* HfTaGe in P4/nmm, tetragonal: DFT (PBEsol) density of states within about 0.2 eV of the Fermi level 0.355 states/eV per atom
* MoGeO4 in Pmmm: DFT (PBEsol) density of states within about 0.4 eV of the Fermi level 0.369 states/eV per atom, spin polarisation near the Fermi level 25.83 %, largest spin moment on one atom 0.579 μB
* Sc₂CI₂ in P-3m1, trigonal: r2SCAN+D3(BJ) shear modulus (Hill average) 26.47 GPa, Young's modulus (Hill average) 66.02 GPa, elastic constant C11 146.1 GPa, elastic constant C12 41.89 GPa, elastic constant C13 8.38 GPa
* VMoPd8 in P4/m, on the lattice of VMoNi8: AM05 density of states within about 0.2 eV of the Fermi level 0.684 states/eV per atom
* Zr₃O in P6₃22, hexagonal: TM density of states within about 0.2 eV of the Fermi level 0.688 states/eV per atom
* Ir₈Ni in I4/mmm, tetragonal, under uniaxial strain of -0.75% in the [100] direction: PET-OMat-S (machine-learned potential) energy relative to the unstrained cell 1.200 meV/atom, uniaxial stress, positive in tension -3.685 GPa
* Mn2S3 in R-3c: mBEEF density of states within about 0.2 eV of the Fermi level 0.462 states/eV per atom, largest spin moment on one atom 2.883 μB
* CdCu₄S₅ in I-4, tetragonal: DFT (r2SCAN) energy of formation -0.4 eV per atom
* SnAt2 in R-3m, on the lattice of PbAt2: r2SCAN+rVV10+SOC mean electron mass 0.15 electron masses
* ordered MnP₀.₂₅As₀.₇₅ in Pm, monoclinic, under uniaxial strain of +3.6% in the [001] direction: DFT (r2SCAN) net moment 1.1 μB per atom
* Sc₂RhCu in Fm-3m, cubic: DFT (PBEsol) energy of formation -0.6 eV per atom
* CuIn5 in P4/mmm, -4.5% biaxial strain in the (100) plane: PET-MAD-S 1.6 (machine-learned potential) volume 22 Å³ per atom
* LiAlSiGeO₆ in P2, monoclinic, (010) in-plane biaxial strain of +0.5%: evGW0@r2SCAN calculated smallest direct gap 8.125 eV
* Ru₂BC₃ in Fmm2, orthorhombic: HSE12s density of states within about 0.4 eV of the Fermi level 0.299 states/eV per atom
* MgGa₂SSe₃ in P1, triclinic, under uniaxial strain of +2% in the [001] direction: hybrid DFT (HSE06) volume 25 Å³ per atom
* CaMgC₂N₄ in R-3m, rhombohedral: DFT (r2SCAN) elastic constant C13 62.15 GPa, elastic constant C33 305.8 GPa, elastic constant C44 5.74 GPa, Poisson's ratio (Hill average) 0.386
* Y3Rh2CuIn3 in P-62m: PET-OMAD-S (machine-learned potential) volume 20 Å³ per atom
* BaSmPt₄ in F-43m, cubic: PBEsol+SOC density of states within about 0.2 eV of the Fermi level 2.360 states/eV per atom, largest spin moment on one atom 5.409 μB, largest orbital moment on one atom, in size 2.160 μB
* Hf2NbMo3 in R-3m: PBEsol+D3(BJ) volume 17 Å³ per atom
* TaO2 in P21/c: DFT (r2SCAN) energy of formation -2.8 eV per atom
* C₁₄H₁₂N₂Se₄ in P-1, triclinic, under an applied pressure of 2 GPa: rVV10 volume 11 Å³ per atom
* BaSiH₆ in Fm-3m, cubic: RS-DDH calculated smallest direct gap 5.630 eV
* Ag₂CoI₄ in P-42m, tetragonal, parallel (FM) spin order: DFT (PBEsol) net moment 0.4 μB per atom
* KNaNpCl₆ in Cm, monoclinic: DFT (PBEsol) net moment 0.3 μB per atom
* Co₇GeSi₆ in P4/mmm, tetragonal: SevenNet-0 (machine-learned potential) volume 11 Å³ per atom
* BrI in Cmcm, -3% biaxial strain in the (001) plane: rev-vdW-DF2 (remark: doubtful: it relaxed to a cell whose proportions differ from the given one's by over 8%) volume 35 Å³ per atom
* ordered Ir₂Te₁.₂₅S₁.₇₅ in P1, triclinic, (001) in-plane biaxial strain of -2.4%: PBE0-1/3 onset of strong absorption (10 per μm) 2.302 eV, reflectance at 589 nm 41.23 %, refractive index at 589 nm 4.581, extinction coefficient at 589 nm 0.173, refractive index at 193 nm 2.238, extinction coefficient at 193 nm 2.446
* C₄H₄FN₃O in P2₁/c, monoclinic, under an applied pressure of 4 GPa: HSE06+D3 calculated band gap 4.2 eV
* ZrSSe in R3m, rhombohedral: optB88-vdW volume 24 Å³ per atom
* rock-salt GaN, (110) in-plane biaxial strain of +0.75%: N12 volume 9 Å³ per atom [experimental value: unstrained GaN (P63mc): volume 11.52 Å³/atom (diffraction)]
* Ca2Ga2O5 in Ima2, +2% biaxial strain in the (001) plane: DFT (r2SCAN) volume 12 Å³ per atom
* TiMnGaC in P-6m2, hexagonal: TM density of states within about 0.2 eV of the Fermi level 0.574 states/eV per atom, spin polarisation near the Fermi level -21.27 %, largest spin moment on one atom 1.525 μB